DFT results

At the r²SCAN level, tetragonal CaCoRuSi2 (P4/nmm, #129) shows a shear modulus of 70 GPa and a modulus of elasticity in tension of 174 GPa.
At the HSE06 level, rhombohedral V3(BO3)2 (R-3, #148) shows a magnetic moment of 0.0 Bohr magnetons per atom.
At the r2SCAN+rVV10 level, the tetragonal CaInTe2 (001) surface (P4/mmm, #123) shows a surface energy γ of 0.4 J/m^2.
According to r2SCAN+rVV10, monoclinic YMg2SbN4 (P2/c, #13) has a shear modulus of 127 GPa and a modulus of elasticity in tension of 306 GPa.
According to HSE06, orthorhombic SnSi2O5 (Pnna, #52) has a ΔEf of -2.4 eV atom⁻¹.
According to HSE06, orthorhombic Ba2Nb2O7 (Pnma, #62) has a calculated band gap Eg of 4.0 eV.
According to r²SCAN, tetragonal Sc2VO4(PO4) (I-4m2, #119) has a crystallographic density Dx of 3.73 g cm⁻³, an energy above the convex hull of competing phases of 8 meV atom⁻¹ and an energy of cohesion of 6.38 eV atom⁻¹.
At the HSE06 level, tetragonal strontium sulfate (I41/a, #88) shows a calculated Eg (direct) of 8.17 eV.
At the r2SCAN+U level, monoclinic Sr2Ca3V3O13 (P21/m, #11) shows a crystallographic density Dx of 3.56 g cm⁻³ and an energy above the convex hull of competing phases of 33 meV atom⁻¹.
According to HSE06, rhombohedral ZnInAsTe (R3m, #160) has a calculated band gap Eg of 1.0 eV.
At the r²SCAN level, cubic LaFe4P12 (Im-3, #204) shows a volume of 14 Å3/atom. Experimentally, LaFe4P12 (Im-3) has a volume of 14.13 Å³/atom (diffraction).
According to r2SCAN+rVV10, rhombohedral WSi2N4 (R3m, #160) has a volume of 10 Å3/atom.
At the r²SCAN level, hexagonal Ta2MoN3 (P-62m, #189) shows a bulk modulus B0 of 357 GPa.
According to r2SCANh, tetragonal BaHfN2 (P4/nmm, #129) has a calculated Eg (direct) of 2.34 eV, a calculated energy gap including spin-orbit interaction of 2.25 eV, a crystallographic density Dx of 7.99 g cm⁻³ and an energy above the convex hull of competing phases of -118 meV atom⁻¹. In the lab, BaHfN2 (P4/nmm) shows a smallest direct gap of 2.18 eV (298 K, diffuse reflectance) and a band gap of 2.17 eV (polycrystal, optical absorption edge).
According to r²SCAN, MnAuCd (I4mm) has a ΔEf of -0.2 eV atom⁻¹.
At the r²SCAN level, omega-titanium shows a volume of 17 Å3/atom. Experimentally, Ti (P63/mmc) has a volume of 17.66 Å³/atom (diffraction).